NiTl<sub>2</sub>MgF<sub>7</sub> (Imma)
functional: r2SCAN meta-GGA
magnetization M: 0.00 μB per atom

TeMoO<sub>6</sub> (Pmm2), 6 GPa
functional: GGA-PBE
cell length a: 3.765 angstrom
unit cell dimension b: 7.522 angstrom
unit cell dimension c: 3.829 angstrom
density ρ: 4.893 g/cc
average nearest-neighbor distance: 1.849 angstrom
minimum distance from Te to its nearest neighbors: 1.883 angstrom

SnCdS<sub>2</sub> (P4mm), 2 GPa
functional: DFT-LDA
cell volume per atom: 20.7 Å³ per atom

HfNbN2 (P-6m2), +1.5% biaxial strain in the (0001) plane, other dimensions held
functional: revPBE
mean density of states in a window of roughly ±0.2 eV centred on E<sub>F</sub>: 0.389 states/eV per atom
mean Fermi velocity ⟨v<sub>F</sub>⟩: 4.335 10⁵ m/s

CrHf<sub>4</sub>N<sub>5</sub> (I4/m)
functional: DFT-LDA
mean density of states in a window of roughly ±0.2 eV centred on E<sub>F</sub>: 0.458 states/eV per atom
spin polarisation in the vicinity of the Fermi level: 17.95 %
maximum spin magnetic moment on a single atom: 2.105 μ_B

Ni3Cu4 (I4/mmm)
functional: GGA-PBEsol
mean density of states in a window of roughly ±0.2 eV centred on E<sub>F</sub>: 0.894 states/eV per atom
spin polarisation in the vicinity of the Fermi level: -39.85 %
maximum spin magnetic moment on a single atom: 0.394 μ_B

NiTa2O6 (P-1), +2% biaxial strain in the (001) plane
functional: PBEsol0
maximum spin magnetic moment on a single atom: 1.690 μ_B
experimental value: unstrained NiTa2O6 (tri-rutile, P42/mnm): ordered moment 1.93 μB (for Ni, 2 K, neutron powder diffraction)

CuAgTi<sub>2</sub> (P4mm), +0.75% (001) biaxial strain
functional: GGA-PBE
computed electronic band gap: 0.00 eV

fct PtCo
functional: EAM (force field)
bulk modulus: 236 GPa

Al<sub>5</sub>Nb (P-3m1)
functional: PET-MAD-S 1.6 (machine-learned potential)
heat of formation: -0.03 eV/atom

TaWMoN3 (R3), +1.5% biaxial strain in the (0001) plane, other dimensions held
functional: r2SCAN meta-GGA
mean density of states in a window of roughly ±0.2 eV centred on E<sub>F</sub>: 0.498 states/eV per atom
elastic strain energy: 11.62 meV/atom
average in-plane stress (σ<sub>xx</sub> + σ<sub>yy</sub>)/2 (tensile > 0): 11.60 GPa

wurtzite ZnSe (P63mc)
functional: r2SCAN+D3(BJ)
hole conductivity effective mass (directional harmonic mean): 0.336 m₀
experimental value: ZnSe (zincblende, F-43m): hole mass 0.6 m_e

beta-cadmium diphosphide (P4<sub>3</sub>2<sub>1</sub>2)
functional: PET-MAD-S 1.6 (machine-learned potential)
cell volume per atom: 23.4 Å³ per atom
experimental value: volume 23.04 Å³/atom (diffraction)

Zr<sub>2</sub>PbBaO<sub>6</sub> (P4/mmm), (001) biaxial strain, ε<sub>∥</sub> = +1%, ε<sub>⊥</sub> = 0
functional: GGA-PBE
remark: doubtful
hole conductivity effective mass (directional harmonic mean): 1.649 m₀

cubic calcium fluoride, +4.5% shear, axes [001] and [110]
functional: revPBE
remark: doubtful
hole conductivity effective mass (directional harmonic mean): 2.148 m₀

GaInNSb (R3m)
functional: TPSS
remark: doubtful
mean Fermi velocity ⟨v<sub>F</sub>⟩: 4.624 10⁵ m/s

Pt<sub>3</sub>FePd<sub>4</sub> (I4/mmm)
functional: r2SCAN meta-GGA
maximum spin magnetic moment on a single atom: 3.610 μ_B

Ni<sub>5</sub>Co<sub>6</sub>Rh (P3m1)
functional: GGA-PBE
mean density of states in a window of roughly ±0.4 eV centred on E<sub>F</sub>: 1.170 states/eV per atom
spin polarisation in the vicinity of the Fermi level: -58.85 %
maximum spin magnetic moment on a single atom: 1.761 μ_B

lithium tetrafluoroborate (Cmcm)
functional: GGA-PBE
CBM effective mass: 0.71 m₀

zirconium disulfide, 2D sheet, in-plane ε<sub>xx</sub> = ε<sub>yy</sub> = +3%
functional: PET-OMat-S+D3(BJ) (machine-learned potential)
remark: without LO-TO splitting
highest optical phonon frequency at Γ: 343 1/cm

GaYN<sub>2</sub> (P3m1)
functional: GGA-PBEsol
CBM effective mass: 0.34 m₀

ordered Hf<sub>0.5</sub>Zr<sub>0.5</sub>H<sub>2</sub> (Imma)
functional: PET-MAD-S 1.6 (machine-learned potential)
remark: doubtful: it relaxed to a cell whose proportions differ from the given one's by over 8%
cell volume per atom: 9.0 Å³ per atom

In2PBr, sheet, +1.2% biaxial strain in its plane
functional: PBE+D3(BJ)
elastic strain energy: 1.808 meV/atom
mean in-plane 2D stress (positive = tensile): 0.914 N/m

In2Ga3AlN6 (P3m1), +0.8% biaxial strain in the (11-20) plane
functional: GFN1-xTB (tight binding)
elastic strain energy: 0.983 meV/atom
average in-plane stress (σ<sub>xx</sub> + σ<sub>yy</sub>)/2 (tensile > 0): 1.359 GPa